Simulation summary

Q: What does optB88-vdW give for In2Pt (space group I4/mcm)?
A: The atomic volume is 22 Å³ per atom.
In the lab, In2Pt (Fm-3m) shows a volume of 21.48 Å³/atom (diffraction).

Task: estimate the TASK result for CaAl2Te4 (space group Cccm).
Answer: conduction-band effective mass 0.35 mₑ

Q: What does MS1 give for Ti2N2O (space group I4/mmm)?
A: The calculated smallest direct gap is 1.453 eV.

Q: What does HLE16 give for Bi2MgO6 (space group C2/m)?
A: The calculated bandgap is 0.4 eV.
In the lab, Bi2MgO6 (P42/mnm) shows a band gap of 1.8 eV (powder, optical band gap).

Task: estimate the PET-OMat-S+D3(BJ) (machine-learned potential) result for SbF3 (space group Cmcm).
Answer: min. optical phonon freq. at Γ (imag. as negative) -136.8 cm^-1

Task: estimate the optB86b-vdW result for B2AsP (space group Cm).
Answer: atomic volume 13 Å³ per atom

Q: What does BEEF-vdW give for MnCa2O3 (space group Immm) (at the lattice parameters of Ca2CuO3)?
A: The average DOS within approximately ±0.2 eV of the Fermi level is 0.172 states/eV per atom, the electron spin polarization in an energy window around EF is -22.17 % and the maximum spin magnetic moment on a single atom is 3.254 Bohr magnetons.

Q: What does hybrid DFT (HSE06) give for TaTi5C3 (space group R3)?
A: The calculated bandgap is 0.0 eV.

Q: What does PBEsol+DMFT give for NbSrNO2 (space group I4cm) (uniaxial strain ∥ [110]: -1%)?
A: The largest lasting magnetic moment of any d shell in the paramagnetic regime is 0.000 Bohr magnetons and the maximum instantaneous local moment of a d shell is 1.455 Bohr magnetons.

Task: estimate the PET-OMat-S (machine-learned potential) result for CoRu2W (space group P4/mmm).
Answer: incompressibility 277 GPa

Q: What does DFT-PBEsol give for Mg3PtAu2 (space group P4/mmm)?
A: The min. optical phonon freq. at Γ (imag. as negative) is 60.57 cm^-1, the phonon contribution to the basal-plane electrical resistivity at 300 K is 6.340 uOhm cm, the phonon resistivity ρph parallel to c at T = 300 K is 7.720 uOhm cm, the electron-phonon coupling strength λ is 0.320 and the mean free path of electrons at 300 K is 16.36 nm.

Task: estimate the DFT-PBEsol result for In4LaCa (space group Imm2).
Answer: incompressibility 52 GPa

Task: estimate the DFT-PBEsol result for HgMgLiP (space group F-43m).
Answer: atomic volume 18 Å³ per atom

Q: What does DFT (r2SCAN) give for SnCaS2 (space group P4/mmm)?
A: The atomic volume is 24 Å³ per atom.

Task: estimate the PET-MAD-S 1.6 (machine-learned potential) result for SiSe2 (space group I-42d).
Answer: average lattice thermal conductivity at 300 K 6.551 W/m·K, 300 K lattice thermal conductivity (LTC) transverse to the c axis 5.975 W/m·K, c-axis lattice thermal conductivity at 300 K 7.702 W/m·K and κl,avg (300 K, no isotope scattering) 6.875 W/m·K

Task: estimate the BEEF-vdW result for NbScSr2O6 (space group Fm-3m).
Answer: incompressibility 146 GPa